Q: What does PBEsol give for intermetallic Li3In (space group Fm-3m, No. 225) (P = 3 GPa)?
A: The cell volume per atom is 16.1 Å3/atom.

Q: What does r²SCAN give for Hf2Ta2CN3 (space group Pmmm)?
A: The cell volume per atom is 11.3 Å3/atom.

Q: What does PET-OMAD-S (machine-learned potential) give for ordered SrS0.5Te0.5 (space group R-3m, No. 166)?
A: The cell volume per atom is 31.0 Å3/atom.

Task: estimate the SCAN result for LaNi2P2 (space group I4/mmm) (at 5 GPa).
Answer: cell volume per atom 14.7 Å3/atom
Measurements on LaNi2P2 (I4/mmm) at ambient pressure find a volume of 15.47 Å³/atom (diffraction).

Task: estimate the PET-OMAD-S (machine-learned potential) result for K4IBrCl2F4 (space group Amm2, No. 38) (-4.5% (001) biaxial strain).
Answer: cell volume per atom 23.1 Å3/atom

Task: estimate the HSE06 result for intermetallic TiZn (space group P4/mmm, No. 123).
Answer: cell volume per atom 15.4 Å3/atom

Q: What does PBEsol give for Rb2LiAgThO4 (space group Cm, No. 8)?
A: The cell volume per atom is 17.3 Å3/atom.

Q: What does LDA give for Hf4SnC2As (space group P-6m2)?
A: The cell volume per atom is 15.9 Å3/atom.